{"compound": "rutile-type ruthenium dioxide (100)", "system": "11.2 Å slab", "method": "SevenNet-0 (machine-learned potential)", "surface energy [J/m2]": 1.40}
{"compound": "CuAs2", "space_group": "Pnnm", "system": "(100) surface, 9.5 Å film", "method": "DFT (PBE)", "mean distance to the nearest neighbour [Å]": 2.395, "distance between the film's outermost nuclei [Å]": 8.480, "shortest distance between two atoms [Å]": 2.333}
{"compound": "Pt-Ni-Cu-Al compound PtNiCuAl3", "space_group": "No. 99", "system": "(110) surface plane, 6.3 Å slab", "method": "DFT (PBEsol)", "work function [eV]": 4.74}
{"compound": "PdNi3", "space_group": "Pmmm", "method": "DFT (PBEsol)", "volume [Å³/atom]": 11.5}
{"compound": "Ga3AsN2", "space_group": "Cmc21", "method": "DFT-LDA", "volume [Å³/atom]": 14.1}
{"compound": "Mg2ZnSiO5", "space_group": "Cmme", "method": "DFT (PBE)", "remark": "doubtful: the cell and its end members may not have kept one structure", "energy of mixing from Zn3SiO5 and Mg3SiO5 in the P4/nmm structure [meV/atom]": 0.623}
{"compound": "Mo-Re compound Mo2Re", "space_group": "No. 69", "system": "(100) surface plane, 6.2 Å slab", "method": "DFT (r2SCAN)", "density of states within about 0.2 eV of the Fermi level [states/eV per atom]": 0.575}
{"compound": "B-niobium pentoxide", "space_group": "No. 15", "system": "neutral oxygen vacancy (V_O) (next to 2 Nb), 28-atom supercell, O-rich conditions", "method": "PW91", "remark": "doubtful: it includes the strain energy of another functional's geometry", "defect formation energy [eV]": 5.77}
{"compound": "Ru-Cu-Al compound RuCuAl12", "space_group": "No. 38", "system": "aluminum-site zinc (Zn_Al) (next to 9 Al and 2 Ru), 1 out of 48", "method": "DFT (PBE)", "density of states within about 0.4 eV of the Fermi level [states/eV per atom]": 0.400}
{"compound": "wurtzite InSb", "space_group": "P63mc", "system": "(10-10) surface, 8.0 Å film", "method": "DFT (r2SCAN)", "surface energy [J/m2]": 0.37}
{"compound": "BiAs (bismuth arsenide)", "space_group": "No. 160", "system": "(11-20) surface plane, 16.7 Å slab", "method": "DFT (PBEsol)", "mean distance to the nearest neighbour [Å]": 2.775, "distance between the film's outermost nuclei [Å]": 14.81, "shortest distance between two atoms [Å]": 2.742}
{"compound": "corundum-type indium oxide", "space_group": "No. 167", "system": "indium-site germanium (Ge_In), 1 out of 16", "method": "DFT (r2SCAN)", "lattice constant a [Å]": 5.491, "lattice constant c [Å]": 14.52, "mean distance from the doped site to its 6 nearest neighbours [Å]": 1.967, "change in volume per atom [%]": -0.921}
{"compound": "Co", "space_group": "Fm-3m", "system": "V substituting for Co, 1 in 27", "method": "MACE-MPA-0 (machine-learned potential)", "substitution energy [eV]": -0.16}
{"compound": "Au2PTe3I2", "space_group": "No. 6", "system": "-1% biaxial strain in the (001) plane, indexed on the ordered cell", "method": "revPBE", "density of states within about 0.4 eV of the Fermi level [states/eV per atom]": 0.354}
{"compound": "W2Mo2Se7Te", "space_group": "Cm", "system": "neutral Mo-on-Se antisite (site 1 of 7), 24-atom cell, from the pure elements", "method": "DFT-LDA", "remark": "doubtful: it includes the strain energy of another functional's geometry", "defect formation energy [eV]": 5.42}
{"compound": "WMoO6 (tungsten molybdenum oxide)", "space_group": "No. 26", "system": "sheet, 2 ML", "method": "LAK", "remark": "doubtful", "ionization energy [eV]": 9.22}
{"compound": "2H-zinc sulfide", "method": "DFT (r2SCAN)", "lattice constant a [Å]": 3.806, "lattice constant c [Å]": 6.245, "density [g/cm³]": 4.130, "mean distance to the nearest neighbour [Å]": 2.334, "shortest distance between two atoms [Å]": 2.334, "experimental value": "a = 3.814, c = 6.257 Å (wurtzite), density 4.09 g/cm³ (wurtzite 2H, X-ray density)"}
{"compound": "MgCdSe2", "space_group": "P3m1", "system": "(11-20) surface, 8.6 Å film", "method": "DFT (PBEsol)", "ionization energy [eV]": 6.20}
{"compound": "NaCl-type scandium monosulfide (110)", "system": "7.3 Å slab", "method": "DFT (r2SCAN)", "density of states within about 0.2 eV of the Fermi level [states/eV per atom]": 0.548}
{"compound": "Ga2SeS", "system": "sheet", "method": "DFT-LDA", "remark": "doubtful", "electron affinity [eV]": 4.41}
{"compound": "Fe (iron)", "system": "(110) film, ~8 Å thick, outermost Fe replaced by Ni", "method": "DFT (PBE)", "net moment [μB/atom]": 1.64}
{"compound": "NaAgBi2Cl8 (sodium silver bismuth chloride)", "system": "sheet", "method": "LAK", "ionization energy [eV]": 6.52}
{"compound": "alpha-cristobalite silica", "space_group": "No. 92", "method": "hybrid DFT (HSE06)", "calculated band gap [eV]": 7.25, "experimental value": "SiO2 (amorphous, fused silica): band gap 8.9 eV"}
{"compound": "AgTaO3 (silver tantalate)", "space_group": "No. 167", "system": "(11-20) surface plane, 5.5 Å slab", "method": "DFT (PBEsol)", "mean distance to the nearest neighbour [Å]": 1.951, "distance between the film's outermost nuclei [Å]": 4.823, "shortest distance between two atoms [Å]": 1.832}
{"compound": "Cs-K compound CsK", "space_group": "No. 123", "method": "WC", "density of states within about 0.2 eV of the Fermi level [states/eV per atom]": 0.946, "mean Fermi velocity [10⁵ m/s]": 4.910}
{"compound": "2H-TaS2", "space_group": "P63/mmc", "system": "sheet, 4 layers", "method": "PBE+D3(BJ)", "work function [eV]": 5.95, "experimental value": "TaS2 (P63/mmc): work function 5.6 eV"}
{"compound": "In2PSb (11-20)", "space_group": "No. 156", "system": "6.6 Å slab", "method": "DFT (PBEsol)", "ionization energy [eV]": 5.04}
{"compound": "In6P3AsSb2", "space_group": "No. 156", "system": "neutral antimony on the indium site (Sb_In) (site 6 of 6), vs. pure elements, 36 atoms/cell", "method": "SevenNet-0 (machine-learned potential)", "defect formation energy [eV]": 0.91}
{"compound": "Zn2SeTe", "space_group": "R3m", "system": "As substituting for Se, 1 in 7", "method": "PET-OMat-S (machine-learned potential)", "substitution energy [eV]": 1.30}
{"compound": "WMoSi4 (tungsten molybdenum silicide)", "space_group": "No. 12", "system": "(100) surface plane, 11.8 Å slab", "method": "DFT (PBEsol)", "work function [eV]": 4.54}
{"compound": "rock-salt cadmium oxide", "method": "DFT (PBE)", "lattice constant a [Å]": 4.783, "density [g/cm³]": 7.796, "mean distance to the nearest neighbour [Å]": 2.391, "mean distance from Cd to its 6 nearest neighbours [Å]": 2.391, "experimental value": "a = 4.69 Å, density 8150 kg/m³ (cubic, 298 K)"}
{"compound": "Ta-W-Mo compound Ta2W2Mo", "space_group": "No. 42", "system": "(010) surface plane, 9.1 Å slab", "method": "DFT (r2SCAN)", "work function [eV]": 4.82}